rhombohedral C3 Hf2 N1 Zr2 (No. 166), neutral C vacancy (next to 3 Hf and 3 Zr), 32-atom cell, from the pure elements / AM05 (remark: doubtful: it includes the strain energy of another functional's geometry) / formation energy: 1.91 eV
trigonal Al2 Ni1 (No. 164), neutral Al vacancy, 27-atom cell / GGA-PBEsol / mean outward shift of the defect site's first shell of neighbours: 0.017 Å / largest shift of a host atom: 0.058 Å
orthorhombic Mo2 O12 Te1 W1 (No. 44) / HSE06@PBE / computed band gap: 2.78 eV
In5GaSe4S2 (Cm), sheet, 2 layers / PBE+D3(BJ) / computed smallest direct gap: 1.223 eV
(11-20) rhombohedral Mo1 Na1 O2 surface (No. 166), 5.6 Å film / r²SCAN / surface energy: 0.93 J/m²
Zr2TeSSe2, sheet / HSE06 (remark: doubtful: it includes the strain energy of another functional's geometry) / energy of mixing from ZrSSe and ZrTeSe as such sheets: 0.246 meV/atom
tetragonal ordered In0.5Ga0.5Se (No. 125) / PET-OMat-S (machine-learned potential) / volume: 26.8 Å³ per atom
trigonal As3 Cl3 Mn2 P2 (No. 157) / HSE06 / magnetic moment: 0.87 μB per atom
monoclinic Cd2 S4 Se1 Zn3 (No. 8) / HSE06@PBE / computed band gap: 2.36 eV
(001) tetragonal Mo1 W2 surface (No. 139), 18.9 Å film / PW91 / density of states within about 0.2 eV of the Fermi level: 0.794 states/eV per atom
CdMn3Te4 (P-3m1), (10-10) surface, 11.0 Å film / r²SCAN (remark: not the ground state) / density of states within about 0.2 eV of the Fermi level: 0.436 states/eV per atom / spin polarisation near the Fermi level: -10.47 % / largest spin moment on one atom: 4.405 μB
Cu2BrCl (Cm) / PET-OMAD-S (machine-learned potential) / energy of mixing from CuCl and CuBr in the P63mc structure: 2.664 meV/atom
skippenite (Bi2Se2Te), isolated sheet, 3 layers / HSE06@PBE / computed band gap: 1.07 eV; vs measured: bulk Bi2Se2Te (alloy, R-3m): band gap = 0.25 eV (ARPES at 10-80 K)
2H-MoTe2 (No. 194), isolated sheet, 2 layers / rev-vdW-DF2 / ionization energy: 5.09 eV; vs measured: MoTe2 (P63/mmc): ionisation energy = 4.9 eV ((0001) face, photoemission)
Mo1 S2, neutral S antisite on the Mo site in a sheet, 36-atom cell / GGA-PBE / ionization energy: 5.54 eV
tetragonal As3 Cd2 Na5 (No. 139) / WC / density of states within about 0.4 eV of the Fermi level: 0.127 states/eV per atom
(001) tetragonal O2 Ru1 surface (No. 136), 6.2 Å film / GGA-PBEsol / surface energy: 1.96 J/m²
rhombohedral Al1 Ga1 In2 O6 (No. 146) / GGA-PBE (remark: doubtful) / hole mass (harmonic mean over directions): 1.999 m_e
monoclinic Al10 Co3 Pt1 Rh1 (No. 6), neutral Co vacancy (next to 8 Al, 1 Co and 1 Rh), 30-atom cell / GGA-PBEsol / density of states within about 0.4 eV of the Fermi level: 0.429 states/eV per atom
monoclinic As6 Ga1 In5 (No. 6) / GGA-PBE / lattice constant a: 7.489 Å / lattice constant b: 4.316 Å / lattice constant c: 10.57 Å
rhombohedral C3 Ge1 Sn4 (No. 160), neutral Sn antisite on the Ge site, 32-atom cell, from the pure elements / GGA-PBE / formation energy: 0.80 eV
trigonal Hf1 S1 Te1 (No. 156), isolated sheet, 1 layer / r2SCAN+rVV10+SOC / computed band gap: 0.00 eV
SiCO4 (C2221) / GGA-PBE / computed band gap: 6.62 eV
monoclinic H2 Li1 O2 P1 (No. 12), isolated sheet, 1 layer / PBE+D3(BJ) / cleavage energy: 0.23 J/m²